{"compound": "CdZnO2", "space_group": "R3m", "method": "PBEsol+U", "computed band-gap energy [eV]": 0.00}
{"compound": "AgAsCO", "space_group": "P21/m", "method": "HSE06+D3", "computed band-gap energy [eV]": 2.49}
{"compound": "MgO2", "space_group": "Pnnm", "method": "CAM-B3LYP", "computed band-gap energy [eV]": 9.38, "experiment": "MgO2 (Pa-3): optical gap 4.41 eV (nanostructure, UV-Vis absorption)"}
{"compound": "magnesite (MgCO3)", "method": "HSE06@PBE", "computed band-gap energy [eV]": 7.19}
{"compound": "Ti3Ge", "space_group": "Cmcm", "method": "HSE", "computed band-gap energy [eV]": 0.00}
{"compound": "ordered K0.5Rb0.5NaS", "space_group": "P4mm", "method": "GGA-PBEsol", "computed band-gap energy [eV]": 2.38}
{"compound": "Y2H2SeS3", "space_group": "Pm", "system": "-0.75% uniaxial strain along [010]", "method": "DD-r2SCANH", "computed band-gap energy [eV]": 3.54}
{"compound": "Pb3Sn2S2Se3", "space_group": "R3m", "method": "r2SCAN+rVV10", "remark": "doubtful: the gap is so narrow that the bands may be crossed or inverted", "computed band-gap energy [eV]": 0.10}
{"compound": "MgCd2S3", "space_group": "P-3m1", "system": "+4.5% biaxial strain in the (0001) plane", "method": "HSE", "computed band-gap energy [eV]": 1.74}
{"compound": "Ni2AuGa", "space_group": "P4/mmm", "system": "-2.4% biaxial strain in the (001) plane", "method": "r2SCAN+rVV10", "computed band-gap energy [eV]": 0.00}
{"compound": "Hg2PtCu3", "space_group": "P-3m1", "method": "DFT-LDA", "computed band-gap energy [eV]": 0.00}
{"compound": "ordered Sc0.5In0.25Al0.25N", "space_group": "Cmmm", "method": "HSE", "computed band-gap energy [eV]": 2.07}
{"compound": "AlB2-type NbB2", "method": "HSE", "computed band-gap energy [eV]": 0.00, "experiment": "band gap 0 eV (AlB2 type, a metal, no gap)"}
{"compound": "CoV", "space_group": "Pm-3m", "method": "r2SCAN-L", "computed band-gap energy [eV]": 0.00}
{"compound": "ordered Al0.5Ga0.5PO4", "space_group": "Cm", "system": "on the lattice of AlGaV2O8", "method": "HSE", "computed band-gap energy [eV]": 3.35}
{"compound": "BeCd4Se3Te2", "space_group": "Imm2", "method": "DD-r2SCANH", "computed band-gap energy [eV]": 1.75}
{"compound": "CaPtGe", "space_group": "Imm2", "system": "at 4.5 GPa", "method": "r²SCAN", "computed band-gap energy [eV]": 0.00}
{"compound": "PdNiIn3", "space_group": "P3m1", "method": "HSE", "computed band-gap energy [eV]": 0.00}
{"compound": "In2AlGaAs2Sb2", "space_group": "Pm", "method": "HSE", "computed band-gap energy [eV]": 0.59}
{"compound": "ordered SnPbSTe0.5Se0.5", "space_group": "Pm", "method": "rVV10", "computed band-gap energy [eV]": 0.58}
{"compound": "AgZn5", "space_group": "P-62m", "method": "HISS", "computed band-gap energy [eV]": 0.00}
{"compound": "Ir2Hg5", "space_group": "C2/m", "system": "on the lattice of Ir2Ag5", "method": "GGA-PBEsol", "computed band-gap energy [eV]": 0.00}
{"compound": "HfTiMnRh", "space_group": "P4mm", "method": "r2SCAN+rVV10", "computed band-gap energy [eV]": 0.00}
{"compound": "hexagonal CdSe", "system": "+1.5% uniaxial strain along [11-20], other dimensions held", "method": "HSE", "computed band-gap energy [eV]": 1.52, "experiment": "unstrained CdSe (P63mc): band gap 1.8 eV (295 K)"}